Simulation summary

r²SCAN+U predicts that Rb2TlFeO4 (I-4) has a maximum local spin magnetic moment μ_spin within a sphere of 3.74 μB.

r²SCAN+SOC gives Tl₄CeSe₄ (C2/m) a r2SCAN+SOC band gap of 0.49 eV.

r²SCAN+rVV10 predicts that HgTe (P3221) has a G-modulus of 14.0 GPa, a modulus of elasticity in tension of 35.8 GPa, a Poisson's ratio ν of 0.28, a calculated density of 8.84 g/cm³, a bulk modulus under hydrostatic loading of 26.3 GPa and a universal elastic anisotropy (AU) of 2.1. When HgTe (F-43m) is measured, the shear modulus is 14.6 GPa (290 K, Hill average from single-crystal stiffnesses), the Young's modulus is 39.4 GPa (290 K, Hill average from single-crystal stiffnesses), the Poisson's ratio is 0.344 (isotropic average of measured elastic constants) and the density is 8.17 g/cm³. When HgTe (zincblende, F-43m) is measured, the bulk modulus is 43 GPa.

HSE06 gives BaCrF₇ (P2₁/c) a computed VBM–CBM gap of 0.1 eV.

r2SCAN gives ordered Sr₀.₅Ca₀.₅ZnIn (P3̄m1) a reflectance trough wavelength of 440 nm and a reflectance at the dip of 44 %.

r²SCAN+rVV10 gives BaBi₄O₆Cl₂ (I4/mmm) a first-neighbor distance r(Bi–O) of 2.18 Å, a first-neighbor distance r(Ba–O) of 2.70 Å and a first-neighbor distance r(Bi–Cl) of 3.10 Å.

r2SCAN predicts that elpasolite-type (NH₄)₂NaAlF₆ has a mean Bader basin volume V_Bader of Na of 8.7 Å^3, a mean Bader basin volume V_Bader of Al of 3.0 Å^3, a mean Bader basin volume V_Bader of N of 14.5 Å^3, a mean Bader basin volume V_Bader of H of 2.1 Å^3 and a mean Bader basin volume V_Bader of F of 14.8 Å^3.

r2SCAN predicts that Sc₆Ge₂SiTe₃ (C2/m) has a 3d orbital population per Sc atom (occupied states) of 1.8, an occupied Sc 3d band center relative to the Fermi level of -2.08 eV, a 4s orbital population per Ge atom (occupied states) of 1.5, an occupied Ge 4s band center relative to the Fermi level of -8.13 eV, a 4p orbital population per Ge atom (occupied states) of 3.4 and an occupied Ge 4p band center relative to the Fermi level of -1.65 eV.